Calculations on B2 F2 H10 Sr3 in P-1 with a calculation of Ce³⁺'s light (PBEsol ΔSCF and a learned potential's force constants) yield a width per band of the emission doublet of trivalent cerium at 300 K of 392 meV.

With our DFT code (PBE), we obtain for TiN on nitride planes Al·Al·Al·Al·Al·Al·Al·Ga·Ga·Ga·Ga on GaN at −1% strain, In in channel plane 3 (remark: planes in order from the GaN) a 2DEG sheet density of 13.5 10¹²/cm², a mean value of the barrier height of 1.67 eV, a minimum nitride-plane buckling Δz_min of 0.59 Å, a depth of the electron gas of 5.95 Å and an energy difference between subbands of 1.02 eV.

With VASP (PBEsol), we obtain for WSe2:Ta (N_Ta = 10^20.6 cm⁻³, T_growth = 1000 °C, anion share = 0.75) a log₁₀ of the valence-band hole concentration in cm⁻³ of 20.60, a decimal logarithm of the solubility in atoms per cubic centimetre of 21.07 and a supersaturation Δμ of -0.305 eV.

Calculations on a (101) slab of Ca1 H1 Ni1 Si1 in Pnma (non-spin-polarized) with r²SCAN+rVV10 yield an electron work function of 3.24 eV.